{"formula": "CaYIr2", "sg": "P4/mmm, No. 123", "xc": "PET-OMat-S (machine-learned potential)", "remark": "without LO-TO splitting", "ω_max(Γ) [cm⁻¹]": 245}
{"formula": "ZrTaV2Ge2", "sg": "P4mm, No. 99", "xc": "DFT-r2SCAN", "remark": "without LO-TO splitting", "ω_max(Γ) [cm⁻¹]": 332}
{"formula": "Ag3SbTe4", "sg": "I-42m, No. 121", "xc": "DFT-PBEsol", "remark": "without LO-TO splitting", "ω_max(Γ) [cm⁻¹]": 165}
{"formula": "TaZr2W2Mo", "sg": "Amm2, No. 38", "xc": "DFT-PBEsol", "remark": "without LO-TO splitting", "ω_max(Γ) [cm⁻¹]": 242}
{"formula": "ordered Hg0.6Zn0.4Te", "sg": "R3m, No. 160", "xc": "Stillinger-Weber (force field)", "remark": "without LO-TO splitting", "ω_max(Γ) [cm⁻¹]": 267}
{"formula": "CuCdAlS3", "sg": "Cm, No. 8", "case": "biaxial ε∥ = -1%, (001) plane", "xc": "DFT-r2SCAN", "remark": "without LO-TO splitting", "ω_max(Γ) [cm⁻¹]": 472}
{"formula": "carbon dioxide", "sg": "P42/mnm, No. 136", "xc": "rVV10", "remark": "without LO-TO splitting", "ω_max(Γ) [cm⁻¹]": 2274, "measured": "CO2 (alpha-CO2 (cubic), Pa-3): highest zone-centre phonon = 2344 cm⁻¹ (film, 65 K, infrared transmission spectroscopy)"}
{"formula": "ordered Cs0.25K0.75Cl", "sg": "Cmmm, No. 65", "case": "+4.5% (010) biaxial strain, out-of-plane dimension fixed", "xc": "DFT-HSE06", "remark": "without LO-TO splitting", "ω_max(Γ) [cm⁻¹]": 145}